Simulation summary

Compound; Symmetry; System; experimental value; Functional; Remark; V/N [Å^3/atom]
orthorhombic MgLa2; Cmcm, #63; -; -; hybrid DFT (HSE06); -; 34.4
tetragonal Ga4SnSb2Te; I-42m, #121; -; -; DFT (LDA); -; 28.2
MnNiO2; Cmmm; -; -; DFT (PBEsol); -; 9.4
In2Ga2STe2Se; Pm; -; -; r2SCAN+D3(BJ); -; 29.4
orthorhombic YMg5Pd3Zn3; Imm2, #44; -; -; SOGGA; -; 17.1
tetragonal Nb2Pt; I4/mcm, #140; at 12 GPa; -; PET-MAD-S 1.6 (machine-learned potential); -; 16.8
MnFeInGa; Pmmm; -1% biaxial strain in the (010) plane; -; SevenNet-l3i5 (machine-learned potential); doubtful: it relaxed to a cell whose proportions differ from the given one's by over 8%; 15.0
rhombohedral CaB2SnO6; R-3c, #167; -; CaB2SnO6 (R-3): volume 10.96 Å³/atom (diffraction); DFT (PBEsol); -; 11.1
rhombohedral LiSnAs; R-3m, #166; -; -; rev-vdW-DF2; -; 23.4
hexagonal BaAgSn; P-6m2, #187; -; -; hybrid DFT (HSE06); -; 31.1
cubic Ba3AsCl3; Pm-3m, #221; -; -; DFT (r2SCAN); -; 38.4
rhombohedral NaScBi2O6; R3, #146; -; -; MACE-MPA-0 (machine-learned potential); -; 14.5
rhombohedral In2B3As2Sb3; R3m, #160; -; -; DFT (r2SCAN); -; 21.9
Fr2AsIBr4; I4mm; -; -; DFT (PBEsol); -; 41.3
tetragonal Ge3Si2C; I-4m2, #119; (001)-plane biaxial strain: -1%; -; PET-MAD-S 1.6 (machine-learned potential); -; 17.8
hexagonal VSSe; P63mc, #186; -; -; rVV10; -; 19.4
hexagonal hafnium silicate; P63mc, #186; -; HfSiO4 (I41/amd): volume 10.73 Å³/atom (diffraction); GAM; -; 22.9
zinc-blende BeS; F-43m; +1% uniaxial strain along [110]; -; DFT (PBEsol); -; 14.3
tetragonal MgZn2O3; I-4m2, #119; (001)-plane biaxial strain: -1%; -; DFT (r2SCAN); -; 11.8
rhombohedral Sn3Ge4S3Se4; R3m, #160; -; -; SevenNet-l3i5 (machine-learned potential); -; 24.6
Zn2Ga3AlO8; R-3m; +1.5% biaxial strain in the (0001) plane; -; SevenNet-l3i5 (machine-learned potential); -; 10.8
B2 ruthenium monosilicide; -; -; -; PET-OMat-S (machine-learned potential); -; 12.7
tetragonal niobium arsenide; I41md, #109; (110)-plane biaxial strain: -2%; unstrained NbAs (I41md): volume 17.39 Å³/atom (diffraction); DFT (PBEsol); -; 16.7
PbSeS; Ima2; -; -; DFT (PBEsol); -; 24.5
CsPb2F5; I4/mmm; +0.8% uniaxial strain along [100]; -; DFT (PBEsol); -; 19.4
triclinic Zn2SnSiSb2P2; P1, #1; -; -; DFT (PBEsol); -; 24.3
tetragonal AgLa2Y; P4/mmm, #123; -; -; optB88-vdW; -; 30.2
rhombohedral CuPtO3; R-3, #148; -; -; DFT (r2SCAN); -; 10.7
monoclinic ScAlPAs; Cc, #9; -; -; rev-vdW-DF2; -; 24.6
tetragonal CsRb2ReO4; I-4, #82; -; -; DFT (r2SCAN); -; 22.1
Cs4RbAgO2Te; P4/mmm; -; -; r2SCAN+D4; -; 37.8
TiMoGe4; Cmmm; -; -; DFT (LDA); -; 15.0